DFT results

| Crystal | Symmetry | Case | measured | Functional | Remark | Result |
|---|---|---|---|---|---|---|
| InVO4 | Cmcm | - | highest zone-centre phonon = 918 cm⁻¹ (Raman) | PET-OMAD-S (machine-learned potential) | without LO-TO splitting | top zone-centre optical mode 922 cm⁻¹ |
| TiMoSiGe | Pmm2 | - | - | PET-OMAD-S (machine-learned potential) | - | volume 15.2 Å^3/atom |
| NbTiSSe<sub>3</sub> | P3m1 | - | - | GFN1-xTB (tight binding) | doubtful: it relaxed to a cell whose proportions differ from the given one's by over 8% | lowest zone-center optical phonon frequency (negative if imaginary) -38.27 cm⁻¹ |
| AsSCl | P2<sub>1</sub>/m | - | - | HSE06+D3 | - | lowest zone-center optical phonon frequency (negative if imaginary) -120.1 cm⁻¹ |
| CsNaPdH<sub>2</sub> | I4mm | +0.75% (001) biaxial strain | - | r²SCAN+D3(BJ)-ATM | - | lowest zone-center optical phonon frequency (negative if imaginary) -32.63 cm⁻¹ |
| Mn<sub>2</sub>NiPt<sub>9</sub> | P-3m1 | - | - | DFT-HSE06 | - | computed band gap E<sub>g</sub> 0.00 eV |
| MgCaZn3O5 | Imm2 | - | - | HISS | - | volume 12.7 Å^3/atom |
| KLuSe<sub>2</sub> | P-3m1 | - | - | RS-DDH | - | computed band gap E<sub>g</sub> 3.34 eV |
| YCd<sub>2</sub>PO<sub>6</sub> | R-3 | - | - | r²SCAN+rVV10 | - | formation energy -2.25 eV/atom |
| Zr<sub>8</sub>Ni<sub>3</sub>Ge | P422 | lattice parameters set to Zr<sub>8</sub>Si<sub>3</sub>Ge values | - | r²SCAN+rVV10 | - | D(E) averaged from about 0.4 eV below to about 0.4 eV above E<sub>F</sub> 1.207 states/eV per atom |
| LiScIrSb | F-43m | - | - | vdW-DF3-opt1 | - | formation energy -0.81 eV/atom |
| Bi<sub>3</sub>Sb<sub>2</sub>Se | P-3m1 | - | - | DFT-r2SCAN | - | formation energy -0.03 eV/atom |